1. monoclinic Sn₂Ge₂S₃Te (space group Pm, monoclinic): B3PW91 computed band gap 1.23 eV
2. Hf₂InC MAX phase (space group P6₃/mmc, hexagonal), silver at the indium position (AgIn), 1/8 substitution: PBEsol lattice constant a 3.276 Å, lattice constant c 14.73 Å, mean distance from the doped site to its 12 nearest neighbours 3.184 Å, change in volume per atom -0.423 %
3. monoclinic YAl₄N₅ (space group C2/m, monoclinic): PBEsol mean electron effective mass 0.48 m_e
4. trigonal MgZn₂S₂Se (space group P3m1, trigonal): PBEsol lattice constant a 3.920 Å, lattice constant c 9.643 Å
5. orthorhombic TlGaAlP₃ (space group Imm2, orthorhombic), (010) surface plane, film thickness 6.0 Å: r2SCAN+D3(BJ) (remark: doubtful: it includes the strain energy of another functional's geometry) surface energy 0.97 J/m2
6. rocksalt GaN: PBEsol volume 9.6 Å³/atom; vs observed: GaN (P63mc): volume = 11.52 Å³/atom (diffraction)
7. fcc Co, (001) surface plane, film thickness 19.1 Å: PBEsol surface energy 2.94 J/m2; vs observed: Co (Fm-3m): mean surface energy = 1.95 J/m² (solid at melting point)
8. trigonal CoCuSn₂ (space group P3̄m1, trigonal), (112̄0) surface plane, film thickness 6.0 Å: r²SCAN (remark: doubtful: it includes the strain energy of another functional's geometry) surface energy 1.24 J/m2
9. LiAgF2 (space group Pmn21), (100) surface, 9.4 Å film: LDA (remark: doubtful: it includes the strain energy of another functional's geometry) surface energy 0.42 J/m2
10. tetragonal TaTiRu₂ (space group P4/mmm, tetragonal): PBE formation energy -0.52 eV/atom
11. Ba3SrF4I4, sheet: PBEsol (remark: doubtful) ionization energy 6.83 eV
12. cubic CaF₂, neutral calcium vacancy (VCa), supercell of 24 atoms: r2SCAN+D3(BJ)-ATM net spin moment of the cell 2 μB, largest spin moment on one atom 0.199 μB
13. 2H-SiC (space group P63mc), (11-20) surface, 7.7 Å film, hydrogen-capped: LDA electron affinity 2.38 eV
14. monoclinic Hf₃ZrS₅Se₃ (space group Pm, monoclinic), two-dimensional structure, layer number N = 1: rev-vdW-DF2 hole mass (harmonic mean over directions) 0.202 m_e
15. trigonal Sn₂S₃Se (space group P3m1, trigonal), bismuth at the selenium position (BiSe), 1/4 substitution: r²SCAN (remark: doubtful: it includes the strain energy of another functional's geometry) substitution energy 1.77 eV
16. wurtzite GaAs, (112̄0) surface plane, film thickness 4.0 Å: PBEsol electron affinity 3.79 eV; vs observed: GaAs (F-43m): electron affinity = 4.07 eV (p-type)